First-principles data

P substituting for B in Mg2Ir5B2Ge (P4/mbm) (1 in 8) was studied in HSE06, where its average DOS within approximately ±0.4 eV of the Fermi level equals 0.135 states/eV per atom. Pb substituting for Ag in AgHg2AlTe4 (I-42m) (1 in 4) was studied in HSE06, where its calculated largest gap near EF equals 0.312 eV and its calculated HOMO-LUMO gap equals 0.000 eV. A neutral Zr vacancy (8-fold site) in Zr10Ga3Sb3 (P-62m) (32-atom cell, from the pure elements) was studied in PBEsol, where its ΔEf equals 2.29 eV. Zn on the Li site (Zn_Li) in BiLiSr (P4/nmm, No. 129) (1/8 substitution) was studied in r2SCAN+SOC, where its substitution energy E_sub equals 1.52 eV. Experimentally, GaSe (P-6m2) has a band gap of 2.0 eV (300 K). ε-GaSe was studied in HSE06+D3(BJ), where its calculated largest gap near EF equals 1.847 eV and its calculated HOMO-LUMO gap equals 1.847 eV. PdWP2 (P63/mmc) was studied in vdW-DF3-opt2 (remark: doubtful), where its average DOS within approximately ±0.2 eV of the Fermi level equals 0.274 states/eV per atom. Within BLYP, the neutral Si vacancy (V_Si) (site 3 of 5) in ordered Sn0.25Si0.75 (P-4m2, No. 115) (24-atom simulation cell) is found to have a largest local spin magnetic moment μ_spin of 0.014 μB. AgCuF6K2 (I4/mmm, No. 139) was studied in HISS, where its average DOS within approximately ±0.4 eV of the Fermi level equals 0.204 states/eV per atom. Within PBEsol, C3HfNbV (11-20) (P3m1, No. 156) (9.4 Å thick) is found to have a surface energy per unit area of 3.47 J/m^2. Within PBEsol, a neutral W vacancy (site 2 of 2) in Ti2TaW2N5 (P3m1) (40-atom cell) is found to have an average DOS within approximately ±0.4 eV of the Fermi level of 0.430 states/eV per atom. Within PBEsol, AgAlCuGaTe4 (C2, No. 5) (remark: doubtful: the gap is so narrow that the bands may be crossed or inverted) is found to have a calculated energy gap of 0.11 eV. Within r2SCAN+rVV10, CuPt8Rh11Ru20 (P3m1, No. 156) is found to have an average DOS within approximately ±0.4 eV of the Fermi level of 1.105 states/eV per atom. Cu2Ir3 (10-11) (R-3m, No. 166) (6.9 Å thick) was studied in HSE06, where its calculated energy gap equals 0.00 eV. Within PBEsol, CaHfNi2 (P4/mmm, No. 123) is found to have a ΔHf of -0.31 eV per atom. Ni on the Pd site (Ni_Pd) (next to 2 Au and 10 Pd) in AuPd7 (Fm-3m, No. 225) (1/28 substitution) was studied in HSEsol (remark: doubtful), where its net spin magnetic moment per cell equals 12.33 μB. Within LDA, the (001) surface of MnAl2Ge (Cmcm) (7.9 Å film) (remark: doubtful: it includes the strain energy of another functional's geometry) is found to have a surface energy per unit area of 1.70 J/m^2. Within PBEsol, AuBa3Cu2Mg3 (P-6, No. 174) is found to have a ΔHf of -0.18 eV per atom. Al on the Zn site (Al_Zn) (site 2 of 4) in ordered Hg0.2Zn0.8Te (Cm, No. 8) (1/12 substitution) was studied in PBEsol (remark: doubtful), where its substitution energy E_sub equals 1.09 eV. As2BaFeMn (100) (I-4m2, No. 119) (7.9 Å thick) was studied in PBEsol (remark: doubtful), where its net spin moment equals 0.62 Bohr magnetons per atom. HfS3SeSn (110) (Imm2, No. 44) (10.4 Å thick) was studied in HSE06, where its calculated energy gap equals 1.72 eV. In on the Bi site (In_Bi) in a sheet of BiPd5Se2 (1/4 substitution) was studied in PBEsol (remark: doubtful), where its substitution energy E_sub equals -1.15 eV. Within HSE06, a (110) thin film of Nb8Pt (t ≈ 14 Å, outermost Nb atoms replaced with Mo) is found to have an average DOS within approximately ±0.2 eV of the Fermi level of 0.749 states/eV per atom. The (001) surface of Tl2CdGeSe4 (I-42m) (16.7 Å film) was studied in HSE06, where its ionization potential (IP) equals 5.63 eV. Within PBEsol, BiYZr (100) (I4/mmm, No. 139) (6.4 Å thick) (remark: doubtful) is found to have an average DOS within approximately ±0.2 eV of the Fermi level of 1.593 states/eV per atom.